First-principles data

1. Ti2SiV (space group P4/mmm): PET-OMat-S (machine-learned potential) mean atomic volume 14.7 Å^3/atom
2. CsLuF4 (space group R-3m), in the RbLuF4 lattice: DFT-PBEsol lowest optical phonon frequency at Γ (imaginary shown as negative) 48.99 1/cm, mean electronic dielectric constant ε_∞ 2.518, isotropically averaged refractive index n(λ → ∞) 1.587, signed birefringence (n_ε − n_ω) 0.016
3. Ca2BiTaO6 (space group Pmm2): r2SCAN+rVV10 electron effective mass 2.16 m₀
4. LiLaBr4 (space group R-3m): PBE+D3(BJ) lowest optical phonon frequency at Γ (imaginary shown as negative) -145.5 1/cm
5. Hf2Ta3C5 (space group C2/m): revTPSS (remark: doubtful: it includes the strain energy of another functional's geometry) formation energy from the elements -0.92 eV/atom
6. YScInN3 (space group P3m1): B3LYP calculated band gap 2.71 eV
7. RuCo2PtSi8 (space group R3m): LAK calculated band gap 0.00 eV
8. Ta2IrAl (space group Pmmm), in the Ta2CuAl lattice: DFT-PBE DOS within ~0.2 eV of E_F 0.626 states/eV per atom
9. SnBi2Se4 (space group F222): PET-MAD-S 1.6 (machine-learned potential) mean atomic volume 29.3 Å^3/atom
10. GaSBr, 2D sheet, +0.5% equibiaxial in-plane strain: PBE0@PBE calculated band gap 3.13 eV
11. ordered Sn0.1Ge0.9 (space group R3m), uniaxial strain ∥ [1-100]: -2.4%: DFT-PBE calculated band gap 0.00 eV [experimental value: Sn0.1Ge0.9 (alloy, Fd-3m): smallest direct gap 0.53 eV (film, 59 nm, 82 K, photovoltage spectroscopy)]
12. PbHgS2 (space group R3m), at 6 GPa: HSE06@PBE calculated band gap 0.75 eV
13. Ti3C2Ge (space group P63/mmc), uniaxial strain ∥ [1-100]: -3%: PET-OMAD-S (machine-learned potential) total energy per atom referenced to zero strain 9.694 meV per atom, longitudinal stress in uniaxial tension (+) or compression (−) -8.708 GPa
14. Zn6SeTe5 (space group P-3m1): DFT-PBEsol DOS within ~0.4 eV of E_F 0.358 states/eV per atom
15. PdRh3 (space group Pm-3m): DFT (r2SCAN) DOS within ~0.2 eV of E_F 1.772 states/eV per atom
16. SnSi5Ge6 (space group Cm), uniaxial strain ∥ [100]: -1.2%: GFN1-xTB (tight binding) (remark: doubtful) electron effective mass 0.33 m₀
17. monoclinic WO3 (space group P21/c), +1.6% uniaxial strain along [001], other dimensions held: HSE06@PBE (remark: doubtful: a control may not isolate what it is meant to, or may not be quite as described) calculated smallest direct gap 2.738 eV [experimental value: unstrained WO3 (P21/c): smallest direct gap 3.5 eV (direct optical gap, photoelectrochemical)]
18. CuSe (cupric selenide) (space group F-43m): DFT (LDA) DOS within ~0.2 eV of E_F 0.731 states/eV per atom, avg. Fermi velocity v_F 5.759 10⁵ m/s, ΔE relative to P63/mmc -14.05 meV per atom
19. ordered Hg0.5Zn0.5S (space group Cm), under uniaxial strain of +3% in the [010] direction, other dimensions fixed: DFT-PBEsol harmonic mean of the directional hole effective masses 0.230 m₀, total energy per atom referenced to zero strain 5.576 meV per atom, longitudinal stress in uniaxial tension (+) or compression (−) 2.739 GPa
20. FePtNi6 (space group P4/mmm), +0.5% biaxial strain in the (110) plane: SevenNet-l3i5 (machine-learned potential) total energy per atom referenced to zero strain 0.646 meV per atom, mean in-plane normal stress in the tension-positive convention 1.806 GPa
21. delafossite copper(I) gallium oxide (space group R-3m): DFT-PBEsol elastic stiffness constant C33 499.4 GPa, elastic stiffness constant C44 31.10 GPa, polycrystalline Poisson's ratio ν (Hill average) 0.334, aggregate compressional wave velocity V_P 6.312 km s⁻¹, polycrystalline transverse sound velocity 3.150 km s⁻¹, Θ_D (elastic) 474.6 K
22. Pb2TeS (space group R-3m), +2% uniaxial strain along [11-20]: DFT (LDA) mean atomic volume 28.6 Å^3/atom
23. Ruddlesden–Popper Sr3Ti2O7, uniaxial strain ∥ [110]: -2.4%: DFT-PBE harmonic mean of the directional hole effective masses 1.441 m₀, total energy per atom referenced to zero strain 5.613 meV per atom, longitudinal stress in uniaxial tension (+) or compression (−) -5.548 GPa
24. NbN (niobium(III) nitride) (space group Fm-3m), at a pressure of 1.5 GPa: DFT-PBE mean atomic volume 11.0 Å^3/atom [experimental value: NbN (Fm-3m) at ambient pressure: volume 10.50 Å³/atom (diffraction)]